Computed values

Mg3Ga8 (C2/m) was studied in r²SCAN, where its volume equals 18.3 Å³/atom.

Hf2Rh3Sn2 (R3m, rhombohedral) was studied in r²SCAN, where its volume equals 18.4 Å³/atom.

Na3Pb2NbSe6 (C2/m) was studied in r²SCAN+rVV10, where its volume equals 25.2 Å³/atom.

KNa2OsO5 (Immm, orthorhombic) was studied in r²SCAN, where its volume equals 13.5 Å³/atom.

VNi7As2 (I4/mmm, tetragonal) was studied in r²SCAN, where its volume equals 12.3 Å³/atom.

Within r²SCAN, MoCr5Ge2 (P-4m2) is found to have a volume of 12.5 Å³/atom.

BaLaCoO4 (Cm, monoclinic) was studied in r²SCAN+U, where its volume equals 14.1 Å³/atom.

Within r²SCAN+U, Cr2PaNpO8 (C2, monoclinic) is found to have a volume of 11.8 Å³/atom.

Within r²SCAN, Sc6Ni2In (Immm, orthorhombic) is found to have a volume of 20.5 Å³/atom.

Sc4Sn2C (I4/mmm, tetragonal) was studied in r²SCAN, where its volume equals 21.2 Å³/atom.

KSrCdBr5 (C2/c, monoclinic) was studied in r²SCAN+rVV10, where its volume equals 36.9 Å³/atom.

Ba3LaZn4 (P4/mmm, tetragonal) was studied in r²SCAN, where its volume equals 31.8 Å³/atom.

Within r²SCAN, HfTa5Nb4 (P4/mmm, tetragonal) is found to have a volume of 18.5 Å³/atom.

W3Cr2 (P4/mmm, tetragonal) was studied in r²SCAN, where its volume equals 14.1 Å³/atom.

HfPdZnAl (F-43m) was studied in r²SCAN, where its volume equals 16.1 Å³/atom.

Experimentally, CrGeTe3 (R-3) has a volume of 27.36 Å³/atom (270 K, diffraction). Within r²SCAN+rVV10, CrGeTe3 (Cmc21) is found to have a volume of 27.4 Å³/atom.

As measured, Mg10Si3O14(OH)4 (Pnn2) has a volume of 8.94 Å³/atom (diffraction). Within r²SCAN, Mg10Si3O14(OH)4 (Pnnm, orthorhombic) is found to have a volume of 8.9 Å³/atom.

Within r²SCAN+U, PbCdNiF6 (P-31c) is found to have a volume of 15.4 Å³/atom.

Experimentally, NbSi2 (P6422) has a volume of 14.60 Å³/atom (diffraction). hexagonal niobium disilicide was studied in r²SCAN, where its volume equals 14.6 Å³/atom.

La2Cu3Ga (Fmmm, orthorhombic) was studied in r²SCAN, where its volume equals 21.6 Å³/atom.

Within r²SCAN, CdRuF6 (R-3) is found to have a volume of 14.0 Å³/atom.

Within r²SCAN, Ba2Zn3Ga2 (C2/m, monoclinic) is found to have a volume of 26.6 Å³/atom.

Pd3PtIn4 (R3, rhombohedral) was studied in r²SCAN, where its volume equals 17.9 Å³/atom.

Within r²SCAN, Y2O(CN2)2 (C2/c) is found to have a volume of 11.8 Å³/atom.